DFT results

Measurements on RbPO3 (P21/c) find a formation enthalpy of -1237 kJ/mol, or -2.565 eV/atom (298.15 K, National Bureau of Standards evaluation of decomposition pressures). When rubidium polyphosphate (space group Cmcm) is calculated with r²SCAN, the ΔE_f is -2.2 eV/atom.
When ordered Sc0.4Ga0.6N (space group Pmn21) is calculated with r²SCAN, the ΔE_f is -1.2 eV/atom.
When ordered CuTe0.5S0.5 (space group P-4m2) is calculated with r2SCAN+rVV10, the ΔE_f is -0.2 eV/atom.
When AlMo3N5 (space group Pmc21) is calculated with r²SCAN, the ΔE_f is -0.7 eV/atom.
We ran r²SCAN on Hf5Nb3 (space group Im-3m) and found that its ΔE_f is 0.2 eV/atom.
We ran HSE06 on Al2GeO5 (space group Cmcm) and found that its ΔE_f is -2.6 eV/atom.
We ran r²SCAN on BeWN2 (space group P63mc) and found that its ΔE_f is -0.9 eV/atom.
When Au2BaCu2Ni2Sn2Zn (space group Cmmm) is calculated with r²SCAN, the ΔE_f is -0.2 eV/atom.
When InN3Ti3 (space group P4/mmm) is calculated with r²SCAN, the ΔE_f is -1.5 eV/atom.
When GeMoO4 (space group I41md) is calculated with r2SCAN+U, the ΔE_f is -2.0 eV/atom.
We ran r²SCAN on Ba3Bi4PtSc (space group Cm) (nonmagnetic calculation) and found that its ΔE_f is -1.0 eV/atom.
We ran r²SCAN on K3Mg3Mn2Zn7SbP8 (space group Cm) and found that its ΔE_f is -0.5 eV/atom.
We ran r²SCAN on Nb2Cu2B (space group P4/m) and found that its ΔE_f is -0.3 eV/atom.
When BLa2N3Zn2 (space group Immm) is calculated with r²SCAN, the ΔE_f is -1.1 eV/atom.
We ran r2SCAN+rVV10 on B12Se6S12 (space group R-3) and found that its ΔE_f is -0.2 eV/atom.
When CP2Sr2Y2 (space group Pnma) is calculated with r²SCAN, the ΔE_f is -1.0 eV/atom.